Calculated properties

Within HSE06 hybrid DFT, LiCa2AuO4 in P4/mmm is found to have a calculated least direct gap of 3.23 eV. Ba$_3$CrS$_5$ in P6$_3$/mcm was studied in r2SCAN meta-GGA, where its density equals 4.62 g/cm³, its cohesive energy equals 4.57 eV/atom and its states at Fermi level equals 0.07 per eV per atom. Within HSE06 hybrid DFT, ordered Ba<sub>0.5</sub>Sr<sub>0.5</sub>HfO<sub>3</sub> in I-42m is found to have a calculated least direct gap of 5.52 eV, a density of 7.97 g/cm³ and an energy above competing phases of 13 meV/atom. Within r2SCAN+D4, Hg$_4$O$_2$BrF in Cc is found to have a formation energy of -0.66 eV per atom. TlLuHgSe$_3$ in Cmcm was studied in HSE06 hybrid DFT, where its calculated band gap equals 2.06 eV. Li$_2$MgSnSe$_4$ in P2/m was studied in HSE06 hybrid DFT, where its calculated least direct gap equals 0.84 eV. Measurements on Li2MgSnSe4 (orthorhombic diamond-like, Pmn21) find a band gap of 2.62 eV (powder, 300 K, UV-vis-NIR diffuse reflectance). Within r2SCAN+rVV10, RaPtI$_6$ in C2/c is found to have a formation energy of -0.88 eV per atom. Within r2SCAN meta-GGA, Ni$_2$CoO$_2$(BO$_3$) in P2/m is found to have a net magnetic moment of 0.00 μB per atom.